* K2ZrWO6 (potassium zirconium tungsten oxide) (space group P4/mmm), under 3 GPa: PET-OMat-S (machine-learned potential) cell volume per atom 13.5 Å^3/atom
* SnGe2SeTe2 (space group P3m1): LDA calculated smallest valence-to-conduction band gap at the same k-point 0.465 eV
* ordered In0.5Ga0.5P0.5As0.5 (space group R3m): SevenNet-0 (machine-learned potential) lowest optical phonon frequency at Γ (imaginary shown as negative) 64.38 cm^-1
* ordered Sc0.5Al0.5N (space group P3m1): HSEsol calculated smallest valence-to-conduction band gap at the same k-point 4.544 eV
* TiSiO4 (space group Cmmm), biaxial ε_∥ = -0.75%, (010) plane: GGA-PBEsol (remark: doubtful) low-frequency dielectric constant 57.9; vs experiment: Ti0.5Si0.5O2 (alloy): static permittivity = 23 (sol-gel film calcined at 600 C, 0.5 kHz to 13 MHz, approximate)
* LuVO3 (lutetium vanadium oxide) (space group Imma): r2SCAN+rVV10 density of states within about 0.2 eV of the Fermi energy 0.370 states/eV per atom, spin polarization near E_F 100 %, largest on-site spin moment 1.828 μB; vs experiment: LuVO3 (distorted perovskite, Pnma): ordered moment = 1.18 μB (for V, 4.2 K, neutron diffraction)
* CoNiGe4 (cobalt nickel germanide) (space group R-3m): PET-OMat-S (machine-learned potential) lowest optical phonon frequency at Γ (imaginary shown as negative) 73.53 cm^-1
* PbSiGe2 (space group P-4m2), -1% uniaxial strain along [110]: GGA-PBEsol cell volume per atom 25.8 Å^3/atom
* alpha-MgH2 (space group P4_2/mnm): PET-MAD-S 1.6 (machine-learned potential) cell volume per atom 10.0 Å^3/atom; vs experiment: volume = 10.27 Å³/atom (diffraction)
* hcp Au (space group P63/mmc): PET-OMAD-S (machine-learned potential) cell volume per atom 17.0 Å^3/atom; vs experiment: volume = 17.77 Å³/atom (diffraction)
* SnGe2TeS2Se3, freestanding sheet, in the unit cell of SnPt2TeS2Se3: GGA-PBEsol mean NN distance 2.542 Å, geometric thickness (center to center of the outermost atoms) 3.366 Å, average Ge-site bond length (6 nearest neighbors) 2.600 Å
* L12 MnNi3 (space group Pm-3m): GGA-PBEsol lowest optical phonon frequency at Γ (imaginary shown as negative) 220.8 cm^-1